DFT results

- calcite-type FeBO₃: PBEsol (remark: not the ground state) net magnetization 0.95 μB per atom
- D88 Zr₅Si₃: PBE density of states N(E) averaged over approximately EF ± 0.4 eV 0.538 states/eV per atom
- tetragonal Mo₃P in I4̄2m, -2.25% [001] uniaxial strain: PBEsol density of states N(E) averaged over approximately EF ± 0.4 eV 0.685 states/eV per atom, strain-induced change in total energy 7.839 meV/atom, longitudinal stress in uniaxial tension (+) or compression (−) -7.823 GPa
- monoclinic Mo₂WS₄Se₂ in Cm, -0.75% [010] uniaxial strain: LDA calculated energy band gap 0.75 eV
- orthorhombic tridymite (SiO₂) in C222₁: MACE-MPA-0 (machine-learned potential) V/N 15.8 Å3/atom [experiment: volume = 15.08 Å³/atom (diffraction)]
- KNaF2 in R-3m: HSE06@PBE calculated direct band gap 8.055 eV
- cubic PbCsBr₃ in Pm3̄m: revPBE+D3(BJ) bulk modulus 20 GPa [experiment: PbCsBr3 (Pnma): bulk modulus = 15.5 GPa]
- CdCl₂, 2D form: HSE06 electron affinity (EA) 3.37 eV
- tetragonal RuNi in P4/mmm: WC (remark: without LO-TO splitting) highest Γ-point phonon frequency 231 cm⁻¹
- hexagonal ZrWS₄ in P6̄m2, +3% (0001) biaxial strain, out-of-plane dimension fixed: PBE+D3(BJ) mean nearest-neighbor separation 2.513 angstrom, min. Zr–1NN distance 2.549 angstrom, distance from Zr to its farthest first-shell neighbor 2.549 angstrom
- trigonal Mn₃CdTe₄ in P3̄m1, FM state: PBEsol density of states N(E) averaged over approximately EF ± 0.4 eV 0.629 states/eV per atom, DOS spin polarization near EF -2.74 %, largest atomic spin magnetic moment 4.040 μB
- YBO3 in Pm-3m: MACE-MPA-0 (machine-learned potential) modulus of rigidity (Hill average) 146.8 GPa, Hill-averaged Young's modulus 364.6 GPa, elastic stiffness constant C11 322.9 GPa, elastic stiffness constant C12 191.5 GPa, elastic stiffness constant C44 249.3 GPa, Hill-averaged Poisson ratio 0.242
- orthorhombic RuTi₂TaSi₄ in Pmmm: PBE V/N 14.8 Å3/atom
- monoclinic Ta₃SbO₁₀ in Pm: HSE06@PBE calculated direct band gap 3.910 eV
- monoclinic TiLi₂O₃ in C2/m, C2/m site ordering, fraction of unlike pairs = 39%: PBE crystal density 2.975 g/cm3, mean nearest-neighbor separation 1.901 angstrom, length of lattice vector a 5.174 angstrom, lattice parameter b 9.224 angstrom, c lattice constant 10.27 angstrom, conventional unit-cell parameter β 90.18 degrees [experiment: TiLi2O3 (C2/c): density = 3.42 g/cm³]
- Ba2FeTaO6 in P4/mmm: PBE (remark: not the ground state) length of lattice vector a 4.026 angstrom, c lattice constant 8.488 angstrom, crystal density 7.331 g/cm3, mean nearest-neighbor separation 2.158 angstrom
- rhombohedral HgBa₂B₂O₆ in R3̄m, at 4 GPa: SevenNet-l3i5+D3(BJ) (machine-learned potential) V/N 13.8 Å3/atom
- orthorhombic Mn in Fmmm: PBE density of states N(E) averaged over approximately EF ± 0.4 eV 1.635 states/eV per atom, largest atomic spin magnetic moment 1.388 μB [experiment: Mn (I-43m): ordered moment = 1.7 μB (for Mn)]
- MoRe2Se4 in P1: r2SCAN length of lattice vector a 6.727 angstrom, lattice parameter b 6.731 angstrom, c lattice constant 6.732 angstrom, crystal density 8.598 g/cm3, mean nearest-neighbor separation 2.528 angstrom, min. Mo–1NN distance 2.539 angstrom
- trigonal Pd₃Co₂Au₄Sb₃ in P3m1: MACE-MPA-0 (machine-learned potential) (remark: without LO-TO splitting) highest Γ-point phonon frequency 246 cm⁻¹
- trigonal W₂SSe₃ in P3̄m1: LDA (remark: doubtful: it includes the strain energy of another functional's geometry) ΔE vs. P3m1 order 1.140 meV/atom
- monoclinic InAuI₄ in C2/m, at 2 GPa: BLYP+D3 V/N 35.0 Å3/atom
- hexagonal AlInZn₂O₅ in P6₃/mmc, +2% (0001) biaxial strain, out-of-plane dimension fixed: r2SCAN static relative permittivity 10.2
- Cu3Al5 in Pmm2: PBE distance from Cu to its farthest first-shell neighbor 2.845 angstrom
- orthorhombic Zn₅SSe₃Te in Imm2, +3% (001) biaxial strain, out-of-plane dimension fixed: PET-OMAD-S (machine-learned potential) strain-induced change in total energy 16.11 meV/atom, average in-plane stress (σxx + σyy)/2 (tensile > 0) 3.555 GPa
- wurtzite GaAs, +1.5% biaxial strain parallel to (0001): PBEsol (remark: without LO-TO splitting) highest Γ-point phonon frequency 262 cm⁻¹ [experiment: GaAs (P63mc): highest zone-centre phonon = 267 cm⁻¹ (nanostructure, Raman scattering at room temperature)]
- orthorhombic IrTiO₄ in Cmmm, +0.5% [001] uniaxial strain: PBEsol V/N 10.6 Å3/atom
- orthorhombic Sn₅S₄Se in Immm: PBEsol calculated energy band gap 0.00 eV [experiment: SnS0.8Se0.2 (alloy, orthorhombic, Pnma): smallest direct gap = 1.2 eV (film, UV-Vis transmission)]
- tetragonal In₂BAlN₄ in I4̄: r2SCAN V/N 11.2 Å3/atom
- NiAs-type CrTe, [11̄00], [0001] shear strain component = +5.4%: PBE net magnetization 1.92 μB per atom [experiment: unstrained CrTe (hexagonal pyrrhotite structure, P63/mmc): saturation moment per atom = 1.2 μB (0 K)]
- trigonal ZnCdSSe in P3m1: HSE06 calculated direct band gap 1.735 eV [experiment: Cd0.5Zn0.5S0.5Se0.5 (wurtzite, P63mc): band gap = 2.45 eV (film, 300 K, optical transmission)]
- CaMnFeAs2 in I-4m2: LAK calculated energy band gap 0.00 eV